* HfO3Zn (R3c, no. 161), with the lattice vectors of ZnTiO3: r²SCANh calculated band gap 5.79 eV
* MoSe2 (R-3m, no. 166): r²SCAN+rVV10 calculated band gap 0.00 eV [experimental value: MoSe2 (P63/mmc): band gap 1.1 eV (n-type)]
* AsN6PZn4 (Cm, no. 8): r²SCAN+D4 calculated band gap 2.54 eV
* wurtzite CdS (P63mc, no. 186): DFT-PBEsol calculated band gap 1.05 eV [experimental value: band gap 2.4 eV (bulk)]
* Hf2LaNi (P4/mmm, no. 123): DFT-HSE06 calculated band gap 0.00 eV
* BaBiFMg (P4/nmm, no. 129): DFT-HSE06 calculated band gap 1.53 eV [experimental value: band gap 0.9 eV (LaOAgS-type (1111) tetragonal, powder, diffuse reflectance)]
* Ta5Cr (P4/mmm): WC calculated band gap 0.00 eV
* Cd4SSe2Te (P2/m): SCAN calculated band gap 0.00 eV
* Ti6PdPt (Pm-3), +2.25% biaxial strain in the (110) plane: DFT (LDA) calculated band gap 0.00 eV
* Cl5Cs2Ga (I4mm, no. 107): DFT-r2SCAN calculated band gap 4.06 eV
* Ca2F2Na2SeTe (P4mm, no. 99): HISS calculated band gap 2.70 eV
* ilmenite-type Cl3MnNa, +3% biaxial strain in (11-20), no Poisson relaxation: DFT (LDA) calculated band gap 2.06 eV